crystal	space group	system	functional	remark	heat of formation [eV per atom]	expt.
Ba2BiTaO6	Pmm2	-	LAK	doubtful: it includes the strain energy of another functional's geometry	-2.73	-
ordered In0.5Al1.5O3	R3	-	MACE-MPA-0 (machine-learned potential)	-	-2.75	-
AgCu2Al	F-43m	-	DFT (PBE)	-	-0.06	-
anatase-type tin dioxide	-	-	WC	doubtful: it includes the strain energy of another functional's geometry	-1.67	SnO2 (P42/mnm): formation enthalpy -577.6 kJ/mol (298 K)
ordered Sn2.5Ge0.5C2	R3m	-	PET-OMAD-S (machine-learned potential)	doubtful: it relaxed to a cell whose proportions differ from the given one's by over 8%	0.73	-
copper indium oxide (CuInO2)	P4mm	-	SevenNet-0 (machine-learned potential)	doubtful: it includes the strain energy of another functional's geometry	-0.79	-
Na2TiMoO6	Pmm2	-	DFT (PBE)	-	-2.29	-
Zr4C3N	Pm-3m	-	MACE-MPA-0 (machine-learned potential)	-	-1.13	-
1T-tin disulfide	-	-	r2SCAN+D3(BJ)	-	-0.61	formation enthalpy -154 kJ/mol (298 K)
TiTa2Si6	C222	-	PET-OMat-S (machine-learned potential)	-	-0.49	-
Pd3Cd7	Im-3m	-	vdW-DF-C09	doubtful: it includes the strain energy of another functional's geometry	-0.17	-
ordered MgS0.25Se0.5Te0.25	P3m1	-	r2SCAN meta-GGA	-	-1.39	-
LiNbO3-type lithium tantalate	-	-	DFT-LDA	-	-3.04	formation enthalpy -1416 kJ/mol (rhombohedral, powder, 298 K, oxide melt solution calorimetry with thermochemical cycle)
Pb5STe4	R3m	-	DFT (PBEsol)	-	-0.19	-
CsMnCoF5	Imma	-	PBE+U	-	-2.72	-
Ag5CuSn2	Immm	-	r2SCAN meta-GGA	doubtful: it includes the strain energy of another functional's geometry	0.14	-
YScH6O6	P-6	-	LAK	-	-2.09	-
LiBiZr2O6	Pmm2	-	MACE-MPA-0+D3(BJ) (machine-learned potential)	-	-2.71	-
SnNbO3	Pm-3m	-	DFT (PBEsol)	-	-2.02	-
LuI2	Fm-3m	-	r2SCAN meta-GGA	-	-1.06	-
ordered Sn0.25Ge0.625Si0.125	P3m1	-	r2SCAN meta-GGA	-	0.09	-
In2Ga2P3As	Cm	-	DFT (PBE)	-	-0.31	-
gadolinium orthogallate (GdGaO3)	R-3c	-	DFT (PBE)	-	-2.62	-
HfMo2Si6	C222	-	optB86b-vdW	-	-0.44	-
PtCrO3	R-3	-	PBE+U	-	-1.32	-
Mn3Fe2Ni5	P4/mmm	-	DFT-LDA	doubtful: it includes the strain energy of another functional's geometry	0.24	-
ordered BaZr0.5Ti0.5O3	P4/mmm	initialized in orthorhombic Pmm2	DFT (PBE)	-	-3.21	-
GePb7C7Sn	P3m1	-	DFT (PBEsol)	-	1.31	-
Rb2PbSnIBr5	Pmmm	-	MACE-MPA-0 (machine-learned potential)	-	-1.30	-
Gd2CuHgAl6	P4mm	-	PBE+U	-	-0.36	-
Sr3Hf3In2C2	P-4m2	-	DFT-LDA	-	-0.08	-
HfRuMoN3	I4mm	-	DFT (PBEsol)	doubtful	-0.59	-